r2SCAN+rVV10 gives TaAl2F8 [C2/m] (remark: without LO-TO splitting) an ω_max(Γ) of 843 1/cm.
LDA predicts that LaScIn2N4 [Cmmm] has an electronic density of states near the Fermi level (within about 0.2 eV) of 0.075 states/eV per atom.
SevenNet-l3i5+D3(BJ) (machine-learned potential) gives InNaSiO₄ [I4̄] a frequency of the lowest Γ-point optical mode (negative values denote imaginary frequencies) of 132.5 1/cm.
vdW-DF2 predicts that cubic indium nitride (biaxially strained by -1.6% in the (001) plane) (remark: without LO-TO splitting) has an ω_max(Γ) of 423 1/cm. Experimentally, InN (F-43m) has a highest zone-centre phonon of 457 cm⁻¹ (film, Raman scattering).
SOGGA gives Al₂GaBN₄ [I4̄] a S-wave velocity of the polycrystalline material of 5.801 km s⁻¹ and a ΘD (elastic) of 910.3 K.
PBEsol gives V2PdCuS4 [P-3m1] a volume per atom of 15.2 A^3/atom.
PBEsol predicts that Sr2AgO2Cl [R-3m] (remark: without LO-TO splitting) has an ω_max(Γ) of 548 1/cm.
HSE06 predicts that AgAlSe2 [P3m1] (-1.5% uniaxial strain along [1-100]) has a frequency of the lowest Γ-point optical mode (negative values denote imaginary frequencies) of 37.10 1/cm.
optB86b-vdW gives Zr2TiPd2In3 [Amm2] (remark: doubtful: it includes the strain energy of another functional's geometry) a ΔHf of -0.47 eV atom⁻¹.
r2SCAN+D3(BJ) predicts that LaHCl2 [R3m] has a frequency of the lowest Γ-point optical mode (negative values denote imaginary frequencies) of 149.2 1/cm.
r2SCAN predicts that Ir₄NbTa₃La₂ [C222] has a volume per atom of 21.3 A^3/atom.
r2SCAN gives Bi₄Ga₄HgTe [R3m] a ΔHf of -0.06 eV atom⁻¹.
BEEF-vdW predicts that AgAu₂ [Immm] (remark: without LO-TO splitting) has an ω_max(Γ) of 122 1/cm.
HSE06 gives BeLi₂SiSe₄ [I4̄] a calculated direct gap Eg,dir of 3.574 eV.
GFN1-xTB (tight binding) gives MoW₃Se₈ [P6̄m2] (biaxially strained by -2.4% in the (0001) plane) (remark: doubtful: it relaxed to a cell whose proportions differ from the given one's by over 8%) a frequency of the lowest Γ-point optical mode (negative values denote imaginary frequencies) of 16.68 1/cm.
r2SCAN gives CuBS2 [I-42d] (+2.25% biaxial strain in the (100) plane) a frequency of the lowest Γ-point optical mode (negative values denote imaginary frequencies) of 101.0 1/cm, a mean electronic dielectric constant ε∞ of 7.795 and a directionally averaged long-wavelength refractive index of 2.792.